Calculated properties

Formula	Space group	System	Method	Remark	Result	experiment
cubic cadmium(II) telluride(110)	F4̄3m	t_film = 6.8 Å	DFT-PBEsol	-	IP 5.2 eV	ionisation energy = 5.8 eV ((110) face)
chalcopyrite cadmium germanium diphosphide(110)	I4̄2d	t_film = 6.1 Å	HSE06@PBE	-	IP 5.8 eV	-
magnesium zinc oxide Mg₂Zn₅O₇	R3m	neutral zinc vacancy (V_Zn) (site 3 of 5), supercell of 42 atoms	DFT-PBE	-	net spin magnetic moment per cell 1.918 Bohr magnetons; largest local spin magnetic moment μ_spin 0.333 Bohr magnetons	-
cubic Laves phase HfW₂	-	sodium-for-hafnium substitution (Na_Hf), 1-in-8 replacement	DFT-PBE	doubtful: it includes the strain energy of another functional's geometry	substitutional energy 4.6 eV	-
ordered PdTe₀.₇₅Se₀.₂₅S	P1	-	DFT-PBEsol	-	ΔEf -0.3 eV per atom	-
RbAgF3	I4/mcm	substitutional potassium impurity at the rubidium site, 1/6 substitution	DFT-PBEsol	-	mean density of states in a window of roughly ±0.4 eV centred on EF 0.270 states/eV per atom	-
ordered Al₀.₅In₀.₃Ga₀.₂As	Pm	-	DFT (LDA)	-	ΔEf -0.3 eV per atom	-
ordered In₀.₅Ga₀.₅Se	P3̄m1	2D slab, 2-layer stack	DFT (LDA)	-	computed band gap 0.9 eV	-
Mg4Zn3O7	C2/m	(001) surface, 13.4 Å film	DFT-PBE	-	EA 3.7 eV	-
Ti2InN3	P-3m1	-	DFT-PBEsol	-	mean atomic volume 10 Å³/atom	-
palladium	-	(101̄0) surface slab, roughly 9 angstroms thick	DFT (r2SCAN)	-	mean density of states in a window of roughly ±0.2 eV centred on EF 1.591 states/eV per atom	-
S1 Sn1 Te1(001)	F4̄3m	t_film = 11.3 Å	DFT-PBE	-	γ_surf 0.2 J/m2	-